Simulation summary

We ran r²SCAN on hexagonal Ti4Au4N3 (P-6m2, No. 187) and found that its cell volume per atom is 13.1 Å3/atom.
We ran r²SCAN on rhombohedral SrCaHg2O4 (R-3m, No. 166) and found that its formation enthalpy is -1.87 eV per atom.
We ran r²SCAN on MgNi (Fd-3m) (remark: the magnetic order is undecided) and found that its net spin moment is 0.00 μ_B/atom.
When cubic Rh2GaAl(331) surface (Fm-3m, No. 225) is calculated with r²SCAN, the workfunction is 4.71 eV.
We ran r2SCAN+rVV10 on orthorhombic Sr5PbGaN3 (Pnma, No. 62) and found that its net spin moment is 0.00 μ_B/atom.
We ran r²SCAN on orthorhombic Ca3MgTe2Se2 (Pmm2, No. 25) and found that its calculated density is 4.17 g/cc, its E_hull (compound itself excluded from the hull) is 60 meV atom⁻¹ and its cohesion energy is 4.05 eV per atom.
We ran r²SCAN on triclinic SnTa2TeO10(100) surface (P1, No. 1) (remark: may be polar) and found that its E_surf is 1.16 J/m2.
When tetragonal MgCd2BeTe4 (I-4, No. 82) is calculated with GGA-PBEsol, the calculated Eg (direct) is 1.57 eV.
When cubic barium aluminum tantalate(110) surface (Fm-3m, No. 225) is calculated with r²SCAN, the VBM depth below vacuum is 6.01 eV.
When monoclinic MgMoS4 (C2/m, No. 12) is calculated with vdW-DF3-opt2, the cell volume per atom is 23.3 Å3/atom.
When the (100) surface of SrCuSi (P21/c) is calculated with r²SCAN, the H adsorption energy (r2SCAN) is -0.37 eV, the N adsorption energy (r2SCAN) is -0.70 eV and the hydrogen adsorption energy minus nitrogen adsorption energy with the r2SCAN meta-GGA functional is 0.33 eV.
When Y7ThN8 (Fm-3m) is calculated with r²SCAN, the E_surf for the lowest-energy termination of the most easily formed face is 1.02 J/m2 and the work function Φ for the most stable facet and termination is 1.60 eV.
We ran r²SCAN on orthorhombic Ti3CuAu2(100) surface (Pmma, No. 51) and found that its E_surf is 1.70 J/m2.
Experiment gives TaMn2 (C14 Laves, MgZn2-type, P63/mmc) a formation enthalpy of -43.51 kJ/mol (high-temperature direct synthesis calorimetry). When cubic TaMn2 (Fd-3m, No. 227) is calculated with r²SCAN, the formation enthalpy is -0.05 eV per atom.
When monoclinic Ti10N13 (C2/m, No. 12) is calculated with r²SCAN, the calculated band-gap energy is 0.00 eV.
We ran r²SCAN on orthorhombic Zr3MoSi4O16 (Pmm2, No. 25) and found that its net spin moment is 0.00 μ_B/atom.
We ran r²SCAN on orthorhombic Y7CdGa16(111) surface (Amm2, No. 38) and found that its E_surf is 1.01 J/m2.
We ran r²SCAN on the (100) surface of Sr3GeO (Pnma) and found that its E_surf is 0.64 J/m2.
When rhombohedral CeCdF6 (R-3, No. 148) is calculated with r²SCAN, the self-trapped hole (STH) level above Ev is 3.06 eV, the self-trapped hole (STH) binding energy is 1.15 eV and the activation energy for hole hopping is 0.29 eV.
When monoclinic BaIr2P2(10-1) surface (C2/c, No. 15) is calculated with r²SCAN, the E_surf is 0.84 J/m2.
When rhombohedral Co4Si3P(2-1-13) surface (R3, No. 146) (no spin) is calculated with r²SCAN, the E_surf is 1.52 J/m2.
We ran r²SCAN on tetragonal NaLiAl2Te4 (I-4, No. 82) and found that its formation enthalpy is -0.83 eV per atom.
We ran r²SCAN on monoclinic PbSbF7 (P2_1/c, No. 14) and found that its bulk modulus is 22 GPa.
We ran B3LYP on triclinic BeCd7SnSi7As12P4 (P1, No. 1) and found that its E_hull (compound itself excluded from the hull) is 35 meV atom⁻¹.